How well do first-principles methods describe Li2ZrTeO6 (R3)?

Lattice constant a: calculated: GGA-PBE 5.223 Å; r²SCAN 5.161 Å; GGA-PBEsol 5.173 Å | lab: 5.172 Å (diffraction); 5.173 Å (diffraction)
Volume: calculated: PBE0 10.65 Å³/atom; MACE-MPA-0+D3(BJ) (machine-learned potential) 10.98 Å³/atom; MACE-MPA-0 (machine-learned potential) 11.28 Å³/atom; r2SCAN+D3(BJ)-ATM+SOC 10.62 Å³/atom; GGA-PBEsol 10.75 Å³/atom; r2SCAN+rVV10 10.61 Å³/atom; DFT-LDA 10.35 Å³/atom; GGA-PBE 11.04 Å³/atom; PET-OMat-S+D3(BJ) (machine-learned potential) 10.76 Å³/atom; r²SCAN 10.71 Å³/atom; HSE 10.65 Å³/atom; SevenNet-0 (machine-learned potential) 11.16 Å³/atom; revTPSS 10.8 Å³/atom; the RPA on the volume (on PBEsol's orbitals) 10.7 Å³/atom | lab: 10.69 Å³/atom (diffraction); 10.70 Å³/atom (diffraction)